| formula | space group | system | functional | remark | result | experiment |
|---|---|---|---|---|---|---|
| O1-NiO2 | P-3m1 | P substituting for O, 1 in 18 | r²SCAN+rVV10 | - | calculated widest gap in the density of states around E_F 0.463 eV; calculated E_LUMO − E_HOMO 0.000 eV | - |
| In2GaAl3Sb6 | P-4m2 | - | HSE | - | calculated widest gap in the density of states around E_F 1.136 eV; calculated E_LUMO − E_HOMO 1.136 eV | - |
| LiBaSb | P63/mmc | neutral Ba vacancy, 24-atom cell | HISS | doubtful: the cells may be in different spin or electronic states, so their differences needn't come from the stated change | calculated widest gap in the density of states around E_F 1.258 eV | - |
| TiVO3 | R3c | - | B3LYP | - | calculated widest gap in the density of states around E_F 1.334 eV; calculated E_LUMO − E_HOMO 1.334 eV; maximum site-projected spin moment 2.246 μ_B | - |
| tetragonal PTO | P4mm | Te_Ti, sublattice concentration 1/8 | GGA-PBEsol | - | calculated widest gap in the density of states around E_F 1.697 eV; calculated E_LUMO − E_HOMO 1.697 eV | - |
| Zr2TiGeO8 | Cmm2 | neutral Vac_Zr (site 2 of 2), 24-atom host supercell | HSE | - | calculated widest gap in the density of states around E_F 2.236 eV; calculated E_LUMO − E_HOMO 2.236 eV; M_tot per cell 4 μ_B; maximum site-projected spin moment 0.994 μ_B | - |
| ordered In0.6Ga0.4P0.6Sb0.4 | Cm | Zn_Ga (next to 2 P and 2 Sb), sublattice concentration 1/6 | HSE | - | calculated widest gap in the density of states around E_F 0.417 eV; calculated E_LUMO − E_HOMO 0.000 eV | - |
| GaAl4B3N8 | Cm | - | HISS | - | calculated widest gap in the density of states around E_F 6.303 eV; calculated E_LUMO − E_HOMO 6.303 eV | - |
| BeOsSi | I4mm | In_Si, sublattice concentration 1/9 | GGA-PBEsol | - | calculated widest gap in the density of states around E_F 0.382 eV; calculated E_LUMO − E_HOMO 0.000 eV | - |
| US2O9 | P-1 | N substituting for O (site 2 of 9), 5.56% N | HSE | doubtful | calculated widest gap in the density of states around E_F 2.841 eV | - |
| Mg2LaTaN4 | Pmn21 | P substituting for N (site 1 of 3), 1 in 16 | r²SCAN-L | doubtful: the cell isn't fully relaxed | calculated widest gap in the density of states around E_F 2.541 eV; calculated E_LUMO − E_HOMO 2.541 eV | - |
| PMCA copper zinc tin sulfide | - | neutral Vac_Sn, 32-atom host supercell | HSE | - | calculated widest gap in the density of states around E_F 1.012 eV; calculated E_LUMO − E_HOMO 0.000 eV | - |
| CsBe2I5 | C2 | Br substituting for I (site 1 of 3), 1 in 20 | RS-DDH | - | calculated widest gap in the density of states around E_F 6.169 eV; calculated E_LUMO − E_HOMO 6.169 eV | - |
| ordered W0.75Mo0.25S0.75Te1.25 | P1 | neutral Vac_S (site 1 of 3), 24-atom host supercell | r²SCAN+rVV10 | - | calculated widest gap in the density of states around E_F 0.363 eV; calculated E_LUMO − E_HOMO 0.363 eV | - |
| NiSe2 (nickel diselenide) | - | two-dimensional (2D) nanosheet | HSE | - | calculated widest gap in the density of states around E_F 0.545 eV; calculated E_LUMO − E_HOMO 0.545 eV | - |
| AlAs (aluminum arsenide) | P42/mnm | Sb_As, sublattice concentration 1/16 | N12-SX | - | calculated widest gap in the density of states around E_F 2.168 eV; calculated E_LUMO − E_HOMO 2.168 eV | undoped AlAs (F-43m): band gap 2.16 eV (approximate) |
| CdZn2Te3 | C2221 | neutral Vac_Zn (site 2 of 2), 24-atom host supercell | GGA-PBEsol | - | calculated widest gap in the density of states around E_F 1.057 eV; calculated E_LUMO − E_HOMO 0.000 eV | - |
| Zr3PbO8 | I-42m | neutral Vac_O (4-fold site), 24-atom host supercell | r²SCAN+rVV10 | - | calculated widest gap in the density of states around E_F 2.401 eV; calculated E_LUMO − E_HOMO 2.401 eV | - |
| NaAgIn2Te4 | I-42m | Si_In, sublattice concentration 1/10 | BEEF-vdW | - | calculated widest gap in the density of states around E_F 0.256 eV; calculated E_LUMO − E_HOMO 0.000 eV | - |
| Mg2CuGaS4 | I-42m | Pt_Cu, sublattice concentration 1/5 | rMS-RPBEl | - | calculated widest gap in the density of states around E_F 1.010 eV; calculated E_LUMO − E_HOMO 0.420 eV | - |
| ordered Mg0.25Cd0.75S0.25Te0.75 | P3m1 | - | HSE | - | calculated widest gap in the density of states around E_F 1.618 eV; calculated E_LUMO − E_HOMO 1.618 eV | - |
| ordered Ge0.25Si0.75 | Pmmn | - | DSH | - | calculated widest gap in the density of states around E_F 1.111 eV; calculated E_LUMO − E_HOMO 1.111 eV | - |
| zircon-type lutetium orthovanadate | I41/amd | W_Lu, sublattice concentration 1/6 | HSE | - | calculated widest gap in the density of states around E_F 2.156 eV; calculated E_LUMO − E_HOMO 1.456 eV; M_tot per cell 3 μ_B; maximum site-projected spin moment 1.037 μ_B | undoped LuVO4 (I41/amd): band gap 3.76 eV (optical absorption) |
| Y3Sc2GaN6 | Cm | C_N (next to 2 Ga, 3 Sc and 1 Y), sublattice concentration 1/18 | GGA-PBEsol | - | calculated widest gap in the density of states around E_F 0.460 eV; calculated E_LUMO − E_HOMO 0.000 eV | - |